First-principles data

antifluorite Li₂Te; PBEsol; unit cell dimension a: 6.448 Å; theoretical density: 3.506 g/cc; nearest-neighbor distance averaged over all atoms: 2.792 Å; minimum distance from Te to its nearest neighbors: 2.792 Å; longest center-to-vertex distance in the Te coordination polyhedron: 2.792 Å; vs expt.: a = 6.5 Å (fluorite, X-ray diffraction), density 3.39 g/cm³ (fluorite, X-ray)
zinc oxide (ZnO) (F4̄3m), -3% biaxial strain parallel to (111); PBEsol; unit cell dimension a: 4.503 Å; theoretical density: 5.933 g/cc; nearest-neighbor distance averaged over all atoms: 1.948 Å; minimum distance from O to its nearest neighbors: 1.948 Å; longest center-to-vertex distance in the O coordination polyhedron: 1.953 Å; strain along the (111) plane normal: 2.750 %; vs expt.: unstrained ZnO (P63mc): density 5.606 g/cm³ (bulk); unstrained ZnO (zinc-blende, F-43m): a = 4.47 Å
Nb₃Ir intermetallic (Pm3̄n); PBEsol; unit cell dimension a: 5.111 Å; theoretical density: 11.71 g/cc; nearest-neighbor distance averaged over all atoms: 2.631 Å; vs expt.: a = 5.135 Å (A15), density 11.52 g/cm³
Mg₂SiO₄ (Fd3̄m); PBEsol; unit cell dimension a: 8.077 Å; theoretical density: 3.547 g/cc; nearest-neighbor distance averaged over all atoms: 1.785 Å; vs expt.: a = 8.076 Å (γ (spinel), 300 K, X-ray diffraction), density 3.56 g/cm³ (ringwoodite, calculated (X-ray) density, Mg end-member)
HgF2 (Fm-3m), at 1.5 GPa; r2SCAN; unit cell dimension a: 5.537 Å; theoretical density: 9.334 g/cc; nearest-neighbor distance averaged over all atoms: 2.398 Å; minimum distance from Hg to its nearest neighbors: 2.398 Å; longest center-to-vertex distance in the Hg coordination polyhedron: 2.398 Å; relative change in volume ΔV/V_0: -1.369 %; vs expt.: HgF2 (fluorite type (C1), Fm-3m) at ambient pressure: a = 5.55 Å
Pt; PBEsol; unit cell dimension a: 3.918 Å; theoretical density: 21.55 g/cc; nearest-neighbor distance averaged over all atoms: 2.770 Å; vs expt.: a = 3.92 Å (cubic), density 21.43 g/cm³ (fcc)
double perovskite WMgBa₂O₆; PBEsol; unit cell dimension a: 8.072 Å; theoretical density: 7.311 g/cc; nearest-neighbor distance averaged over all atoms: 2.135 Å; vs expt.: a = 8.098 Å
strontium cadmium arsenide (SrCd₂As₂) (P3̄m1); PBEsol; unit cell dimension a: 4.442 Å; c: 7.337 Å; theoretical density: 6.124 g/cc; nearest-neighbor distance averaged over all atoms: 2.797 Å; vs expt.: a = 4.46, c = 7.42 Å
fluorite-type SrCl2 (Fm-3m); PBEsol; unit cell dimension a: 6.914 Å; theoretical density: 3.185 g/cc; nearest-neighbor distance averaged over all atoms: 2.994 Å; minimum distance from Cl to its nearest neighbors: 2.994 Å; longest center-to-vertex distance in the Cl coordination polyhedron: 2.994 Å; vs expt.: a = 6.971 Å (diffraction), density 3.052 g/cm³ (fluorite, 300 K, X-ray density)
B2 AgMg; PBEsol; unit cell dimension a: 3.283 Å; theoretical density: 6.205 g/cc; nearest-neighbor distance averaged over all atoms: 2.843 Å; average nearest-neighbor distance around Ag (CN = 8): 2.843 Å; vs expt.: a = 3.305 Å (CsCl type (B2)), density 6.07 g/cm³ (beta', single crystal, 200 K)
chalcopyrite Ga₂PAs; PBEsol; unit cell dimension a: 5.547 Å; c: 11.08 Å; theoretical density: 4.778 g/cc; nearest-neighbor distance averaged over all atoms: 2.381 Å
NaCl-type SrSe; PBEsol; unit cell dimension a: 6.201 Å; theoretical density: 4.640 g/cc; nearest-neighbor distance averaged over all atoms: 3.101 Å; minimum distance from Se to its nearest neighbors: 3.101 Å; longest center-to-vertex distance in the Se coordination polyhedron: 3.101 Å; vs expt.: a = 6.232 Å (NaCl type), density 4.54 g/cm³
Ca₂Bi intermetallic (I4/mmm); PBEsol; unit cell dimension a: 4.791 Å; c: 16.81 Å; theoretical density: 4.977 g/cc; nearest-neighbor distance averaged over all atoms: 3.229 Å; vs expt.: a = 4.72, c = 16.54 Å (X-ray diffraction)
cadmium telluride (CdTe); r2SCAN; unit cell dimension a: 6.558 Å; theoretical density: 5.653 g/cc; nearest-neighbor distance averaged over all atoms: 2.840 Å; shortest interatomic distance involving Cd: 2.840 Å; vs expt.: a = 6.477 Å, density 5.86 g/cm³ (300 K)
AlBaGeH (P3m1); PBEsol; unit cell dimension a: 4.328 Å; c: 5.089 Å; theoretical density: 4.785 g/cc; nearest-neighbor distance averaged over all atoms: 2.148 Å; vs expt.: a = 4.345 Å (powder diffraction)
wurtzite ZnTe (P6₃mc); PBEsol; unit cell dimension a: 4.281 Å; c: 7.045 Å; theoretical density: 5.732 g/cc; nearest-neighbor distance averaged over all atoms: 2.627 Å; vs expt.: a = 4.31, c = 7.09 Å (wurtzite, 298 K); ZnTe (cubic, F-43m): density 5.636 g/cm³ (single crystal, 298 K)
perovskite KMgF3 (Pm-3m), at 9 GPa; PBEsol; unit cell dimension a: 3.858 Å; theoretical density: 3.482 g/cc; nearest-neighbor distance averaged over all atoms: 2.089 Å; minimum distance from K to its nearest neighbors: 2.728 Å; longest center-to-vertex distance in the K coordination polyhedron: 2.728 Å; relative change in volume ΔV/V_0: -9.240 %; vs expt.: KMgF3 (cubic perovskite, Pm-3m) at ambient pressure: density 3.188 g/cm³ (293 K, X-ray density); KMgF3 (perovskite, Pm-3m) at ambient pressure: a = 4 Å
scandium aluminum nitride (ScAlN₂) (R3̄m), -0.8% biaxial strain parallel to (0001); PBEsol; unit cell dimension a: 3.005 Å; c: 14.72 Å; theoretical density: 4.324 g/cc; nearest-neighbor distance averaged over all atoms: 2.099 Å; minimum distance from N to its nearest neighbors: 2.072 Å; longest center-to-vertex distance in the N coordination polyhedron: 2.181 Å
tantalum titanium carbide (Ta₃TiC₄) (P4/mmm); PBEsol; unit cell dimension a: 3.118 Å; c: 8.815 Å; theoretical density: 12.37 g/cc; nearest-neighbor distance averaged over all atoms: 2.172 Å
V3Rh (Pm-3n); PBEsol; unit cell dimension a: 4.719 Å; theoretical density: 8.080 g/cc; nearest-neighbor distance averaged over all atoms: 2.429 Å; vs expt.: a = 4.767 Å (A15, quenched from 1200 C, X-ray diffraction)
AlBNAs (R3m), -1% biaxial strain parallel to (0001); PBEsol; unit cell dimension a: 3.218 Å; c: 16.30 Å; theoretical density: 4.316 g/cc; nearest-neighbor distance averaged over all atoms: 1.784 Å; minimum distance from N to its nearest neighbors: 1.580 Å; longest center-to-vertex distance in the N coordination polyhedron: 1.580 Å
SnNiHf half-Heusler; PBEsol; unit cell dimension a: 6.034 Å; theoretical density: 10.76 g/cc; nearest-neighbor distance averaged over all atoms: 2.613 Å; average nearest-neighbor distance around Sn (CN = 4): 2.613 Å; vs expt.: a = 6.08 Å (half-Heusler, synchrotron powder XRD), density 10.5 g/cm³ (AgAsMg type, powder, X-ray density)
marcasite-type FeSe₂ (Pnnm), -1.2% biaxial strain parallel to (100); PBEsol; unit cell dimension a: 4.763 Å; lattice parameter b: 5.626 Å; c: 3.506 Å; theoretical density: 7.557 g/cc; nearest-neighbor distance averaged over all atoms: 2.312 Å; minimum distance from Fe to its nearest neighbors: 2.312 Å; vs expt.: FeSe2 (Pnnm): a = 4.804, b = 5.784, c = 3.586 Å (diffraction, on the paper's own axes); unstrained FeSe2 (ferroselite, Pnnm): density 7.134 g/cm³ (298 K, X-ray cell volume)
2H-SnS2 (P-3m1), -2.25% uniaxial strain along [1-100]; PBE+D3(BJ); unit cell dimension a: 3.612 Å; c: 5.836 Å; theoretical density: 4.541 g/cc; nearest-neighbor distance averaged over all atoms: 2.555 Å; minimum distance from Sn to its nearest neighbors: 2.555 Å; longest center-to-vertex distance in the Sn coordination polyhedron: 2.585 Å; vs expt.: unstrained SnS2 (1T layered, P-3m1): a = 3.65, c = 5.9 Å; unstrained SnS2 (berndtite, P-3m1): density 4.5 g/cm³ (synthetic)
copper oxide (Cu₂O) (Pn3̄m), under an applied pressure of 5 GPa; PBEsol; unit cell dimension a: 4.182 Å; theoretical density: 6.495 g/cc; nearest-neighbor distance averaged over all atoms: 1.811 Å; minimum distance from O to its nearest neighbors: 1.811 Å; longest center-to-vertex distance in the O coordination polyhedron: 1.811 Å; relative change in volume ΔV/V_0: -3.462 %; vs expt.: Cu2O (Pn-3m) at ambient pressure: a = 4.27 Å; Cu2O (cuprite, Pn-3m) at ambient pressure: density 6.104 g/cm³ (X-ray density from cell volume, diffraction)
famatinite Ga₃InAs₄; r2SCAN; unit cell dimension a: 5.782 Å; c: 11.54 Å; theoretical density: 5.370 g/cc; nearest-neighbor distance averaged over all atoms: 2.478 Å
alpha-Ti, under an applied pressure of 4.5 GPa; PBEsol; unit cell dimension a: 2.867 Å; c: 4.535 Å; theoretical density: 4.925 g/cc; nearest-neighbor distance averaged over all atoms: 2.807 Å; minimum distance from Ti to its nearest neighbors: 2.807 Å; longest center-to-vertex distance in the Ti coordination polyhedron: 2.867 Å; vs expt.: Ti (P63/mmc) at ambient pressure: density 4.5 g/cm³ (298 K); Ti (hcp, P63/mmc) at ambient pressure: a = 2.95, c = 4.68 Å (298 K)
PtS (P42/mmc), at 2.5 GPa; PBEsol; unit cell dimension a: 3.440 Å; c: 6.068 Å; theoretical density: 10.51 g/cc; nearest-neighbor distance averaged over all atoms: 2.293 Å; minimum distance from S to its nearest neighbors: 2.293 Å; longest center-to-vertex distance in the S coordination polyhedron: 2.293 Å; vs expt.: PtS (P42/mmc) at ambient pressure: a = 3.47, c = 6.11 Å (X-ray powder diffraction); PtS (cooperite, P42/mmc) at ambient pressure: density 10.254 g/cm³ (298 K, X-ray diffraction)
sodium yttrium sulfide (NaYS₂) (R3̄m); PBEsol; unit cell dimension a: 3.935 Å; c: 19.76 Å; theoretical density: 3.308 g/cc; nearest-neighbor distance averaged over all atoms: 2.766 Å; vs expt.: a = 3.96 Å (X-ray diffraction)
W₂IrPt intermetallic (Pmm2); PBEsol; unit cell dimension a: 2.749 Å; lattice parameter b: 4.448 Å; c: 4.861 Å; theoretical density: 21.09 g/cc; nearest-neighbor distance averaged over all atoms: 2.728 Å
indium iodide (InI) (Cmcm), under an applied pressure of 4 GPa; PBEsol; unit cell dimension a: 4.568 Å; lattice parameter b: 11.94 Å; c: 4.461 Å; theoretical density: 6.597 g/cc; nearest-neighbor distance averaged over all atoms: 3.117 Å; minimum distance from I to its nearest neighbors: 3.117 Å; vs expt.: InI (Cmcm): a = 4.763, b = 12.781, c = 4.909 Å (diffraction, on the paper's own axes); InI (Cmcm) at ambient pressure: density 5310 kg/m³, or 5.31 g/cm³
Zn₂BeS₂Se (P3m1), -1.5% biaxial strain parallel to (0001); PBEsol; unit cell dimension a: 3.680 Å; c: 9.291 Å; theoretical density: 4.309 g/cc; nearest-neighbor distance averaged over all atoms: 2.221 Å; minimum distance from Zn to its nearest neighbors: 2.288 Å; longest center-to-vertex distance in the Zn coordination polyhedron: 2.413 Å